Calculated properties

Al₂InAs₃ (Imm2, no. 44) (uniaxial [001] strain of -1%) was studied in LDA, where its V/N equals 23.8 Å³/atom.
Within r²SCAN+SOC, GaYGe (P6₃/mmc, no. 194) (in the YSiGe lattice) (remark: doubtful) is found to have a density of states within about 0.2 eV of the Fermi energy of 0.280 states/eV per atom.
Fe₆HfGe₆ (P6/mmm, no. 191) (under biaxial strain of -1.6% in the (10-10) plane) was studied in AM05, where its density of states within about 0.4 eV of the Fermi energy equals 0.991 states/eV per atom, its spin polarisation in the vicinity of the Fermi level equals -41.52 % and its largest local spin magnetic moment μ_spin equals 1.291 Bohr magnetons. As measured, Fe6HfGe6 (P6/mmm) has an ordered moment of 1.9 μB (for Fe, at a low temperature, by neutron diffraction, on a powder).
Within rVV10, C9H5F3MoO3 (P1) is found to have a minimum optical phonon frequency ω_min at the Γ point (imaginary modes negative) of 39.08 cm⁻¹.
PdAu4 (Immm) was studied in EAM (force field), where its V/N equals 16.5 Å³/atom.
Within SevenNet-0 (machine-learned potential), Al₃CuAgNi₃ (Pmm2, no. 25) is found to have a Voigt–Reuss–Hill shear modulus of 37.33 GPa, an aggregate Young's modulus Y (VRH) of 102.7 GPa, a Poisson's ratio (Voigt–Reuss–Hill average) of 0.375, a polycrystalline longitudinal elastic wave velocity vl of 5.247 km s⁻¹, a polycrystalline shear wave velocity of 2.344 km s⁻¹ and a Debye temperature ΘD from the average sound velocity of 334.1 K.
Within HSE, YNaRbCsCl₆ (F-43m, no. 216) (under biaxial strain of -2.4% in the (001) plane) is found to have a computed E_gap of 6.49 eV.
HfY₂MgO₆ (R-3, no. 148) was studied in GGA-PBEsol (remark: without LO-TO splitting), where its highest-frequency Γ mode without LO–TO splitting equals 691 cm⁻¹.
NbSn₂LaO₆ (R-3, no. 148) was studied in SevenNet-0 (machine-learned potential), where its minimum optical phonon frequency ω_min at the Γ point (imaginary modes negative) equals -59.05 cm⁻¹.
Within r²SCAN, ZnCa (Pm-3m, no. 221) is found to have a density of states within about 0.2 eV of the Fermi energy of 0.621 states/eV per atom, an average Fermi velocity of 6.993 10⁵ m/s, a Voigt–Reuss–Hill shear modulus of 24.81 GPa, an aggregate Young's modulus Y (VRH) of 60.76 GPa, an elastic constant C11 of 58.31 GPa and an elastic constant C12 of 25.94 GPa.
Mn₅WSc₄ (P4/mmm, no. 123) (non-spin-polarized) was studied in rVV10, where its density of states within about 0.4 eV of the Fermi energy equals 1.768 states/eV per atom.
Within HSE, Sb₄Ta₂O₁₁ (P-1, no. 2) is found to have a computed E_gap of 3.77 eV.
C4H12Br6O4Ta2 (P-1) (at 1.5 GPa) was studied in HSE06+D3(BJ), where its electron band mass equals 5.17 m_0.
Within r²SCAN, VZrSi₂O₇ (C2, no. 5) (collinear AFM, moments changing sign from one (001) plane to the next) is found to have a total magnetic moment per atom of 0.00 μB per atom.
Within PET-OMAD-S (machine-learned potential), InTi₂Hf₂ (Pmmm, no. 47) (under biaxial strain of +1% in the (001) plane) is found to have a V/N of 19.7 Å³/atom.
Within GGA-PBEsol, Mn₂VGe (P4/mmm, no. 123) (under biaxial strain of -2.4% in the (100) plane) is found to have a V/N of 11.3 Å³/atom.